First-principles data

At the PBEsol level, LaAsP$_2$ (No. 12) (+1.5% biaxial strain in the (010) plane) shows a volume of 21.0 Å3/atom. According to vdW-DF-cx, ordered Ba$_{0.5}$Ca$_{0.5}$TiO$_3$ (No. 225) (remark: doubtful) has a direction-averaged hole mass m$_h$ (harmonic mean) of 1.145 m₀. At the PBE+D3(BJ) level, InS (P63/mmc) (remark: without LO-TO splitting) shows a highest-frequency Γ mode without LO–TO splitting of 288 1/cm. Experiment gives InS (Pnnm) a highest zone-centre phonon of 317.6 cm⁻¹ (single crystal, 300 K, Raman scattering). According to LDA, ordered In$_{0.25}$Sc$_{0.5}$Al$_{0.25}$N (No. 119) (remark: doubtful: it includes the strain energy of another functional's geometry) has a ΔE$_f$ of -1.42 eV per atom. According to MEAM (force field), MnFeNi6 (P4/mmm) (+0.5% biaxial strain in the (100) plane) has a strain energy per atom of 0.419 meV/atom and a mean biaxial stress (tension positive) of 1.184 GPa. At the PBEsol level, NbAl$_2$ (No. 139) (at 9 GPa) shows an electronic DOS in a window of about ±0.2 eV centered on the Fermi energy of 0.667 states/eV per atom and a mean Fermi speed of 4.735 10⁵ m/s. According to PBE, ordered Cd$_{0.5}$Zn$_{0.5}$S$_{0.75}$Se$_{0.25}$ (No. 156) (on the lattice of Mg2Zn2S3Se) has an average distance from each atom to its closest neighbor of 2.397 angstrom and an average distance from the Cd site to its 4 nearest neighbors of 2.518 angstrom. According to r2SCAN, LiCuCl$_2$ (No. 166) (at 9 GPa) has a volume of 14.5 Å3/atom. At the revPBE level, LaMnAu$_2$ (No. 123) shows a net spin moment of 1.04 μ_B/atom. According to LDA, Sr2NbSnO6 (P4/mmm) has a ΔE$_f$ of -2.88 eV per atom. According to PET-OMAD-S (machine-learned potential), CuPt-ordered In$_{0.5}$Ga$_{0.5}$As (No. 160) (-0.5% biaxial strain in the (0001) plane) (remark: without LO-TO splitting) has a highest-frequency Γ mode without LO–TO splitting of 241 1/cm. According to SevenNet-0 (machine-learned potential), vanadium dioxide(R) has a volume of 10.4 Å3/atom. As measured, it has a volume of 9.77 Å³/atom (diffraction). At the PBE level, GeSi$_2$N$_4$ (No. 6) (-1% uniaxial strain along [001]) shows a computed E$_{gap}$ of 3.54 eV. At the MACE-MPA-0 (machine-learned potential) level, In2GeSiO7 (Cm) (+1.5% biaxial strain in the (100) plane, other dimensions held) shows a softest optical mode frequency at q = 0 (negative if unstable) of 95.99 1/cm. At the PBEsol level, LaY$_3$N$_4$ (No. 65) (-1% biaxial strain in the (001) plane) shows a strain energy per atom of 3.355 meV/atom and a mean biaxial stress (tension positive) of -3.501 GPa. At the optB88-vdW level, Ti4S2Se3Te3 (P3m1) (remark: doubtful: it includes the strain energy of another functional's geometry) shows a ΔE$_f$ of -1.01 eV per atom. At the PBE+D3(BJ) level, CaZn2PSb (Pmmm) (remark: doubtful) shows an electronic DOS in a window of about ±0.2 eV centered on the Fermi energy of 0.196 states/eV per atom. According to PBEsol, RuIrCuPt (No. 99) has a mass per unit volume of 16.96 g cm⁻³, an average distance from each atom to its closest neighbor of 2.628 angstrom, a lattice parameter a of 2.704 angstrom, a c of 7.388 angstrom and an average distance from the Pt site to its 8 nearest neighbors of 2.678 angstrom. At the PBE level, CsPbSnBr5 (Fmmm) shows a ΔE$_f$ of -1.21 eV per atom. According to PBEsol, HfTaTi2Si4 (Pmmm) has a volume of 15.3 Å3/atom. At the LDA level, CaPd$_2$Ge$_2$ (No. 139) shows an electronic DOS in a window of about ±0.2 eV centered on the Fermi energy of 0.547 states/eV per atom. According to MACE-MPA-0 (machine-learned potential), ZrMo$_3$N$_4$ (No. 10) has a ΔE$_f$ of -0.56 eV per atom. At the PBE+U level, RbKCrO3 (Cmce) shows a maximum atom-resolved spin moment of 1.920 μB. At the LDA level, In$_2$ScGa$_2$AlN$_6$ (No. 8) (+1% uniaxial strain along [001]) shows a computed E$_{gap}$ of 1.30 eV. At the r2SCAN+rVV10 level, TaReS$_3$Te (No. 156) shows a volume of 19.9 Å3/atom. At the PBE level, Nb2WHfO8 (C2/m) shows a ΔE$_f$ of -2.50 eV per atom. According to PBEsol, spinel Y2CdS4 (Fd-3m) (+3% biaxial strain in the (001) plane, other dimensions held) has a direction-averaged hole mass m$_h$ (harmonic mean) of 0.556 m₀, a strain energy per atom of 19.27 meV/atom and a mean biaxial stress (tension positive) of 3.932 GPa. According to HSE06, InAs (P63mc) (on the lattice of InSb) has a computed E$_{gap}$ of 0.00 eV. As measured, unstrained InAs (zincblende, F-43m) has a band gap of 0.35 eV (300 K). At the PBEsol level, titania(B) (No. 12) shows a relative total energy (Pbcn phase taken as zero) of -11.61 meV/atom. According to HSE06@PBE, γ-diindium triselenide has a computed lowest direct bandgap of 1.820 eV. Experimentally, In2Se3 (P61) has a band gap of 1.81 eV (γ). At the MACE-MPA-0+D3(BJ) (machine-learned potential) level, alpha-diselenium dibromide (at 6 GPa) shows a volume of 24.6 Å3/atom. As measured, SeBr (Aea2) at ambient pressure has a volume of 31.48 Å³/atom (diffraction). At the PBE level, ordered W$_{0.75}$Mo$_{0.25}$Fe$_2$ (No. 156) (+1% biaxial strain in the (10-10) plane) (remark: doubtful) shows an electronic DOS in a window of about ±0.4 eV centered on the Fermi energy of 1.143 states/eV per atom, a degree of spin polarisation around E$_F$ of 9.10 %, a maximum atom-resolved spin moment of 1.345 μB, a strain energy per atom of 3.348 meV/atom and a mean biaxial stress (tension positive) of 4.452 GPa.